Ba1 O2 Y2 [#139] was studied in r2SCAN+rVV10, where its calculated E_gap equals 0.0 eV.
the Nb2 Pd1 (1 0 0) surface [#69] (5.4 Å film) was studied in HISS+SOC, where its calculated E_gap equals 0.0 eV.
Within optB88-vdW, a (101̄0)-cut slab of Al3 Co1 Ni2 Zr3 (about 12 Å thick (on the ordered crystal's own axes), with Pt for the outermost Ni) is found to have a calculated E_gap of 0.0 eV.
Within HSE, the Mo1 Ti1 (0 1 0) surface [#59] (6.7 Å film) is found to have a calculated E_gap of 0.0 eV.
The (11-20) surface of Cd3HgTe4 [P3m1] (9.2 Å film) was studied in HSE, where its calculated E_gap equals 2.1 eV. When Cd0.75Hg0.25Te (alloy, F-43m) is measured, the optical gap is 1.03 eV (film, electrodeposited, annealed at 300 C, optical absorption).
Within HSEsol, the Ag3 S3 Te1 (0 0 1) surface [#11] (8.1 Å film) is found to have a calculated E_gap of 0.0 eV.
Within HSE, the Au1 Ba1 Mg1 (1 0 0) surface [#129] (13.4 Å film) is found to have a calculated E_gap of 0.0 eV.
Within HSE, the Hg1 Mn1 Se2 (112̄0) surface [#166] (8.4 Å film) is found to have a calculated E_gap of 0.0 eV.
the Cs3 F6 Ga1 (112̄0) surface [#148] (13.4 Å film) was studied in HSE, where its calculated E_gap equals 7.0 eV.
The (10-10) surface of Nb2GaN [P63/mmc] (10.8 Å film) was studied in GGA-PBEsol, where its calculated E_gap equals 0.0 eV.
Within sX-LDA, the (0 1 0) face of aluminum oxide (Al₂O₃) [#15] (11.5 Å film) is found to have a calculated E_gap of 5.0 eV. In the lab, bulk Al2O3 (phase not stated) shows a band gap of 8.7 eV (approximate value).
A (110)-cut slab of Ba1 Cd1 (about 9 Å thick, with Sr for the outermost Ba) was studied in HSE, where its calculated E_gap equals 0.0 eV.
Mg1 O2 Zn1 [#187] was studied in GGA-PBEsol, where its calculated E_gap equals 1.2 eV. Experimentally, Mg1 O2 Zn1 (alloy, P63mc) has a band gap of 4.5 eV (film).
BaScCuSe3 [P21/m] was studied in LDA, where its calculated E_gap equals 0.4 eV.
The (001) surface of ZrNiSi2 [Cmcm] (3.8 Å film) was studied in HISS, where its calculated E_gap equals 0.0 eV.
Within HSE12, the As1 Au1 Te1 (0 0 1) surface [#12] (6.6 Å film) is found to have a calculated E_gap of 0.9 eV.
Ga2 S1 Se1 Te1 [#9] was studied in HSE, where its calculated E_gap equals 2.8 eV.
Within GGA-PBEsol, the Al1 Ni1 P1 (1 1 0) surface [#216] (11.5 Å film) is found to have a calculated E_gap of 0.0 eV.
Within HSE, the (11-20) surface of In3Al2Sb5 [R3m] (9.0 Å film) is found to have a calculated E_gap of 1.3 eV.
Within r2SCAN+SOC, Nb1 S2 Se2 W1 [#12] is found to have a calculated E_gap of 0.0 eV.
Within vdW-DF3-opt2, the C1 Si1 V3 (0 0 1) surface [#62] (11.1 Å film) is found to have a calculated E_gap of 0.0 eV.
the Al1 Pd2 Sb1 Zr2 (1 1 0) surface [#122] (11.0 Å film) was studied in r²SCAN, where its calculated E_gap equals 0.0 eV.
Ba1 Ca1 O2 [#62] was studied in r2SCAN+rVV10, where its calculated E_gap equals 3.3 eV.
Within r2SCAN+rVV10, the (100) surface of Co2ZrGe2 [I4/mmm] (5.7 Å film) is found to have a calculated E_gap of 0.0 eV.